Calculated properties

compound	space group	case	theory	remark	average volume per atom [A^3/atom]	measured
MoTaN	P3m1, trigonal	-	DFT-PBE	-	13	MoTaN (P4/nmm): volume = 12.34 Å³/atom (diffraction)
hcp ruthenium metal	-	at 8 GPa	vdW-DF-cx	-	13	Ru (P63/mmc) at ambient pressure: volume = 13.57 Å³/atom (diffraction)
PdTe	P42/m	-	DFT-r2SCAN	-	24	PdTe (P63/mmc): volume = 21.17 Å³/atom (diffraction)
Pb2RbPBr2	P-6m2, hexagonal	+1% biaxial strain in the (0001) plane	DFT-PBE	-	34	-
Nb3WC2N2	Pm, monoclinic	-	DFT-r2SCAN	-	11	-
calcium fluoride	Fm-3m, cubic	-	PBE+D3	-	14	volume = 13.59 Å³/atom (diffraction)
ZnCdMgO3	P3m1, trigonal	-1% biaxial strain in the (0001) plane	DFT-PBEsol	-	11	-
Bi2Sn2Ni3	C2/m, monoclinic	+1.5% biaxial strain in the (001) plane	PET-OMat-S (machine-learned potential)	-	20	-
tetragonal BaFe2As2	I4/mmm	+3% biaxial strain in the (001) plane	DFT-PBEsol	-	19	unstrained BaFe2As2 (I4/mmm): volume = 20.43 Å³/atom (293 K, diffraction)
osbornite (titanium mononitride)	-	-1.5% uniaxial strain along [001]	GFN1-xTB (tight binding)	-	9	unstrained TiN (Fm-3m): volume = 9.49 Å³/atom (diffraction)
WC-type NbN	P-6m2	-0.8% biaxial strain in the (0001) plane	DFT-r2SCAN	-	11	unstrained NbN (P-6m2): volume = 10.44 Å³/atom (diffraction)
Sn5C3Ge2	P3m1	-	optB88-vdW	-	21	-
In2AlAs2Sb	Imm2	-1% uniaxial strain along [001]	PET-OMAD-S (machine-learned potential)	-	28	-
NbBiSr2O6	I4/m, tetragonal	at 2.5 GPa	DFT-PBEsol	-	14	-
WTiSi2	Pmc21	+1.5% uniaxial strain along [010]	DFT-r2SCAN	-	14	-
Al3Ga3NAs5	Pmm2, orthorhombic	-	DFT-PBE	-	21	-
TiZrHfN3	C2/m, monoclinic	-	DFT-r2SCAN	-	11	-
Sr2Mn3In4Pb	P-4m2	-	DFT-PBE	-	27	-
zinc tin nitride	P-6m2, hexagonal	-	DFT-PBEsol	-	13	-
NbV2CN2	Pm, monoclinic	-	MACE-MPA-0 (machine-learned potential)	-	10	-
WZrS3Te	P-6m2	-	PBE+D3(BJ)	-	20	-
Ag3Cu3In2	Pmm2	-	PET-OMat-S (machine-learned potential)	doubtful: it relaxed to a cell whose proportions differ from the given one's by over 8%	18	-
ZnRb2SeSO6	R-3m, rhombohedral	-	DFT-r2SCAN	-	15	-
ordered Ge1.5Si1.5N4	P-6, hexagonal	-	DFT-PBE	-	12	-
Ni2Pt	P-3m1, trigonal	-	EAM (force field)	-	12	-
1T-SnSe2	P-3m1	-	r2SCAN+rVV10	-	26	volume = 25.64 Å³/atom (diffraction)
ordered SnSe0.5Te0.5	Cm, monoclinic	-0.75% uniaxial strain along [001]	MACE-MPA-0 (machine-learned potential)	-	30	-
ZnO	P4/mmm	+1.2% biaxial strain in the (001) plane	rVV10	-	15	unstrained ZnO (P63mc): volume = 11.90 Å³/atom (293 K, diffraction)
AlInS3	Cm, monoclinic	-1% uniaxial strain along [010]	CHGNet 0.3.0+D3(BJ) (machine-learned potential)	-	20	-
tantalum(V) oxide	Cmmm, orthorhombic	+2.25% biaxial strain in the (001) plane	revPBE	-	15	unstrained Ta2O5 (Pmmm): volume = 12.73 Å³/atom (diffraction)
AlBNP	P3m1, trigonal	-	DFT-r2SCAN	-	11	-
Ni3PdCo2Mn2	Pmm2, orthorhombic	-	DFT-PBEsol	-	11	-